Simulation summary

Q: What does GW (G0W0@PBE) give for MgHF [F-43m]?
A: The calculated minimum direct band gap is 7.073 eV.

Q: What does DFT (PBE) give for FeTlO3 [R-3c] (-3% biaxial strain in the (10-10) plane, other dimensions held) (remark: doubtful)?
A: The strain energy is 22.32 meV atom⁻¹.

Q: What does PBE+D3(BJ) give for ordered InSe0.5S0.5 [R3m]?
A: The mean atomic volume is 27.4 Å³/atom.

Task: estimate the PET-OMat-S (machine-learned potential) result for AlGaInP3 [P3m1] (-1% biaxial strain in the (0001) plane).
Answer: strain energy 2.210 meV atom⁻¹ and average in-plane stress (σxx + σyy)/2 (tensile > 0) -1.588 GPa

Task: estimate the PBE+D3(BJ) result for ordered ZrS1.5Se0.5 [P3m1].
Answer: mean atomic volume 22.6 Å³/atom

Q: What does PET-OMat-S (machine-learned potential) give for L11 CoPt?
A: The mean atomic volume is 13.6 Å³/atom.
As measured, CoPt (P4/mmm) has a volume of 13.34 Å³/atom (diffraction).

Task: estimate the r²SCAN+D3(BJ) result for In2SSe2 [P-3m1] (+2% biaxial strain in the (0001) plane).
Answer: strain energy 7.679 meV atom⁻¹ and average in-plane stress (σxx + σyy)/2 (tensile > 0) 2.413 GPa

Q: What does PBE0@PBE give for ordered Sn0.25Si0.75C [P-43m] (+1% biaxial strain in the (111) plane)?
A: The calculated minimum direct band gap is 3.075 eV.

Q: What does DFT (PBEsol) give for BiMg2Sb3O12 [Cmm2]?
A: The VRH shear modulus G is 86.18 GPa, the Young's modulus (Voigt–Reuss–Hill average) is 219.5 GPa, the Voigt-Reuss-Hill Poisson ratio ν_VRH is 0.274, the longitudinal sound speed in the polycrystalline material is 6.557 km s⁻¹ and the isotropic aggregate VS is 3.660 km s⁻¹.

Task: estimate the GLLB-SC result for tetragonal zircon bismuth vanadate [I41/amd] (+2.4% uniaxial strain along [110], other dimensions held) (remark: doubtful).
Answer: electron effective mass m* 1.69 m0

Q: What does MACE-MPA-0 (machine-learned potential) give for La2Ni8ZnGa [P-6m2]?
A: The heat of formation is -0.38 eV atom⁻¹.

Q: What does PET-OMAD-S (machine-learned potential) give for ordered AlAs0.75Sb0.25 [R3m] (-2% biaxial strain in the (0001) plane)?
A: The mean atomic volume is 23.7 Å³/atom.

Q: What does PBE+D3(BJ) give for Nb4S3Se5 [P3m1] (+3% biaxial strain in the (0001) plane)?
A: The strain energy is 21.69 meV atom⁻¹ and the average in-plane stress (σxx + σyy)/2 (tensile > 0) is 5.656 GPa.

Task: estimate the SCAN result for Bi4Se3 [R-3m] (remark: doubtful: it includes the strain energy of another functional's geometry).
Answer: heat of formation -0.20 eV atom⁻¹

Task: estimate the DFT (PBE) result for Cu2K3Rb3O2 [P-4m2] (remark: doubtful: the gap is so narrow that the bands may be inverted).
Answer: hole effective mass mh* harmonically averaged over directions 1.125 m0

Task: estimate the DFT (PBEsol) result for pyrochlore indium germanate (+2.4% biaxial strain in the (001) plane).
Answer: strain energy 14.92 meV atom⁻¹ and average in-plane stress (σxx + σyy)/2 (tensile > 0) 9.457 GPa

Task: estimate the EAM (force field) result for AlCuTi2 [P4/mmm] (-1% biaxial strain in the (001) plane).
Answer: strain energy 0.459 meV atom⁻¹ and average in-plane stress (σxx + σyy)/2 (tensile > 0) -0.468 GPa

Q: What does revPBE give for KYPdO3 [Imm2]?
A: The calculated minimum direct band gap is 0.951 eV.

Q: What does DFT (PBEsol) give for Ta4W3 [R3m]?
A: The density of states N(E) averaged over approximately EF ± 0.2 eV is 0.890 states/eV per atom.

Task: estimate the PET-OMat-S (machine-learned potential) result for Pb2Ca [P63/mmc] (-1% biaxial strain in the (0001) plane).
Answer: mean atomic volume 32.4 Å³/atom

Q: What does DFT (PBEsol) give for MnCoNi6 [R-3m]?
A: The unit-cell edge length a is 3.929 Å, the unit-cell edge length c is 19.24 Å, the D_calc is 9.026 g/cc and the average nearest-neighbor distance ⟨dNN⟩ is 2.393 Å.

Task: estimate the DFT (PBEsol) result for NiPdCo [P3m1].
Answer: magnetic moment 0.94 Bohr magnetons per atom

Q: What does DFT (PBEsol) give for CaLiP [P-62m]?
A: The stiffness matrix element C13 is 28.76 GPa, the stiffness matrix element C33 is 127.2 GPa, the stiffness matrix element C44 is 51.68 GPa, the Voigt-Reuss-Hill Poisson ratio ν_VRH is 0.179, the longitudinal sound speed in the polycrystalline material is 6.969 km s⁻¹ and the isotropic aggregate VS is 4.358 km s⁻¹.

Task: estimate the WC result for TiNb2TaC4 [P2/m].
Answer: density of states N(E) averaged over approximately EF ± 0.2 eV 0.348 states/eV per atom

Q: What does DFT (PBEsol) give for TiHfSr3O7 [I4mm] (+1% biaxial strain in the (110) plane)?
A: The hole effective mass mh* harmonically averaged over directions is 1.409 m0, the strain energy is 2.163 meV atom⁻¹ and the average in-plane stress (σxx + σyy)/2 (tensile > 0) is 2.710 GPa.

Task: estimate the DFT (r2SCAN) result for In4NP2Sb [P-4m2] (+4.5% shear strain between [001] and [100]) (remark: doubtful).
Answer: density of states N(E) averaged over approximately EF ± 0.2 eV 0.032 states/eV per atom

Task: estimate the PET-OMAD-S (machine-learned potential) result for SbAl2NP2 [I-4m2].
Answer: mean atomic volume 18.1 Å³/atom

Q: What does PET-OMat-S (machine-learned potential) give for HfZrCN [P3m1]?
A: The incompressibility is 229 GPa.

Q: What does PET-MAD-S 1.6 (machine-learned potential) give for CuAgMg [Imma] (remark: without LO-TO splitting)?
A: The highest phonon wavenumber at q = 0 (without LO–TO splitting) is 280 cm^-1.

Task: estimate the GW (G0W0@PBEsol) result for GeSi2 [Imma] (at 3 GPa).
Answer: calculated energy band gap 0.88 eV

Task: estimate the DFT (PBEsol) result for ordered Ta0.5Nb0.5N [I41/amd].
Answer: density of states N(E) averaged over approximately EF ± 0.2 eV 0.422 states/eV per atom

Q: What does DFT (LDA) give for TiIn2MnO6 [P-6m2]?
A: The magnetic moment is 0.35 Bohr magnetons per atom.